Computed values

formula	space group	system	theory	average volume per atom [A^3/atom]	observed
Al3Ga2P3As2	Cm, monoclinic	-	DFT-LDA	20.8	-
rocksalt ZrN	Fm-3m, cubic	biaxially strained by +1.5% in the (001) plane	DFT (PBE)	12.4	unstrained ZrN (Fm-3m): volume = 11.99 Å³/atom (diffraction)
Bi2Sn2Li3	C2/m, monoclinic	-	PET-MAD-S 1.6 (machine-learned potential)	25.6	-
Ga3PAs2	Cm	-	SevenNet-l3i5 (machine-learned potential)	22.7	-